Simulation summary

## NbS6Se4Sn4 (P3m1)
HSE06+D3(BJ) results
atomic volume: 22.0 Å³ per atom

## CsNa2Se4Ta (I-42m)
DFT-LDA results
atomic volume: 30.5 Å³ per atom

## LiS3Ta (Pnma)
DFT (PBEsol) results
atomic volume: 18.2 Å³ per atom

## BaCu2S2 (I4/mmm), +0.75% uniaxial strain along [110]
r2SCAN meta-GGA results
atomic volume: 19.1 Å³ per atom
measured: unstrained BaCu2S2 (Pnma): volume = 19.51 Å³/atom (diffraction)

## CoRuP2 (P21/m), +0.5% uniaxial strain along [010]
DFT (PBEsol) results
atomic volume: 12.4 Å³ per atom

## Ca2Pd6Ga (C2/m), +1% uniaxial strain along [100]
PET-OMAD-S (machine-learned potential) results
atomic volume: 17.7 Å³ per atom

## Al6Si5 (R-3c), +1% strain applied along the [0001] axis
PET-OMat-S (machine-learned potential) results
atomic volume: 19.5 Å³ per atom

## NbW (Cmmm)
PET-OMAD-S (machine-learned potential) results
atomic volume: 16.5 Å³ per atom

## InN2STi4 (P-6m2), +2.4% biaxial strain parallel to (11-20)
HSE06 hybrid DFT results
atomic volume: 13.5 Å³ per atom

## NiPdSiSr (P-6m2)
r2SCAN meta-GGA results
atomic volume: 19.8 Å³ per atom

## double perovskite La2NaO6Ta, +1.6% biaxial strain parallel to (100)
PET-OMat-S (machine-learned potential) results
atomic volume: 14.6 Å³ per atom

## CaK2Se4Sn (P2/m)
HSE06 hybrid DFT results
atomic volume: 28.8 Å³ per atom

## AsCdP (C2), pressure: 2 GPa
DFT (PBEsol) results
atomic volume: 19.8 Å³ per atom

## Fe6CoPt2Ni (P4mm)
r2SCAN meta-GGA results
atomic volume: 12.5 Å³ per atom

## Ba2LuO6W (P4/mmm), P4/mmm site ordering, fraction of unlike pairs = 67%
SevenNet-0 (machine-learned potential) results
atomic volume: 15.1 Å³ per atom

## C3H3BrN2Se3 (P2_1/m)
r2SCAN+rVV10 results
atomic volume: 17.2 Å³ per atom